Calculated properties

Task: estimate the PBEsol result for cubic HgCd3Te4 [P-43m, #215].
Answer: computed band gap 0.24 eV
Experiment gives Cd0.75Hg0.25Te (alloy, F-43m) an optical gap of 1.15 eV (film, electrodeposited as x = 0.72, annealed at 300 C with Hg loss, optical absorption).

Q: What does PBEsol give for rhombohedral AlBP2 [R3m, #160] (+0.8% uniaxial strain along [0001])?
A: The computed band gap is 0.29 eV.

Q: What does GW (G₀W₀@PBE) give for trigonal InB2N3 [P3m1, #156]?
A: The computed band gap is 1.27 eV.

Q: What does PBEsol give for Cd2SeS [Cm]?
A: The computed band gap is 0.74 eV.

Task: estimate the PBE result for delafossite CoPtO2 (+4.5% biaxial strain in the (0001) plane).
Answer: computed band gap 0.00 eV
Experimentally, unstrained CoPtO2 (delafossite 3R, R-3m) has a band gap of 0 eV (metallic, no gap).

Task: estimate the GW (G₀W₀@PBE) result for tetragonal CaLi2GeO4 [I-42m, #121].
Answer: computed band gap 6.71 eV

Task: estimate the PBEsol result for cubic CsCl [F-43m, #216].
Answer: computed band gap 4.47 eV
When CsCl (CsCl type, Pm-3m) is measured, the band gap is 8.3 eV (mostly low-temperature values).

Task: estimate the HSE06@PBE result for trigonal Al3GaSb4 [P3m1, #156].
Answer: computed band gap 1.07 eV

Task: estimate the PBEsol result for cubic TiHf3N4 [Pm-3m, #221].
Answer: computed band gap 0.00 eV

Q: What does HSE06@PBE give for cubic NaRb3Br4 [Pm-3m, #221]?
A: The computed band gap is 5.00 eV.

Task: estimate the PBEsol result for ceria (CeO2) [Fm-3m, #225] (+2.25% biaxial strain in the (001) plane).
Answer: computed band gap 1.80 eV
In the lab, unstrained CeO2 (fluorite, Fm-3m) shows a band gap of 3.23 eV (diffuse reflectance).

Task: estimate the LDA result for zinc-blende InSb (at 2 GPa).
Answer: computed band gap 0.00 eV
Experimentally, InSb (zincblende, F-43m) at ambient pressure has a band gap of 0.18 eV (298 K).

Q: What does PBE+D3(BJ) give for fluorite-type In2Au (+0.5% uniaxial strain along [001])?
A: The computed band gap is 0.00 eV.
Experiment gives unstrained In2Au (Fm-3m) a band gap of 0 eV (a metal, no gap).

Q: What does LDA give for A15 V3Si [Pm-3n] (on the lattice of V3Ge)?
A: The computed band gap is 0.00 eV.
In the lab, unstrained V3Si (Pm-3n) shows a band gap of 0 eV (a metal, no gap).

Q: What does WC give for rock-salt NaBr [Fm-3m, #225]?
A: The computed band gap is 4.09 eV.
Experimentally, it has a band gap of 7.5 eV (rock-salt, approximate).

Q: What does LDA give for cubic C [Fd-3m, #227] (+2% biaxial strain in the (001) plane)?
A: The computed band gap is 3.48 eV.
In the lab, unstrained C (diamond, Fd-3m) shows a band gap of 5.45 eV (298 K).

Q: What does GFN1-xTB (tight binding) give for rhombohedral GeC [R-3m, #166] (+1.2% uniaxial strain along [0001])?
A: The computed band gap is 1.14 eV.

Q: What does PBEsol give for ZrW3Al2C2 [P3m1]?
A: The computed band gap is 0.00 eV.

Q: What does optB88-vdW give for Pt5InP [P4/mmm]?
A: The computed band gap is 0.00 eV.

Task: estimate the r2SCAN+SOC result for hexagonal YC2 [P6/mmm, #191].
Answer: computed band gap 0.00 eV
In the lab, YC2 (I4/mmm) shows a band gap of 0 eV (a metal, no gap).

Q: What does HSE06@PBE give for CuAu-type GaInP2 (+2% biaxial strain in the (001) plane)?
A: The computed band gap is 1.61 eV.
As measured, unstrained GaInP2 (phase not stated) has a band gap of 1.8 eV.

Q: What does rSCAN give for α-AlLiO2 (at 3 GPa)?
A: The computed band gap is 7.80 eV.

Task: estimate the PBE result for Al2PAs [P3m1] (+2.4% biaxial strain in the (0001) plane).
Answer: computed band gap 1.56 eV

Q: What does PBE0@PBE give for rhombohedral B2PSb [R3m, #160] (-3% uniaxial strain along [0001])?
A: The computed band gap is 1.66 eV.